crystal; symmetry; functional; result; measured
proustite (Ag₃AsS₃); -; vdW-DF-cx; formation energy from the elements -0.2 eV/atom; formation enthalpy = -111 kJ/mol, or -0.165 eV per atom (by high-temperature calorimetry)
GeSi3C4; P3m1; GGA-PBE; "volumetric mass density 3.899 g cm⁻³; average nearest-neighbor distance ⟨dNN⟩ 1.904 angstrom; cell parameter a 3.134 angstrom; c lattice constant 10.26 angstrom; avg. NN distance at the Ge site (4 neighbors) 1.960 angstrom"; -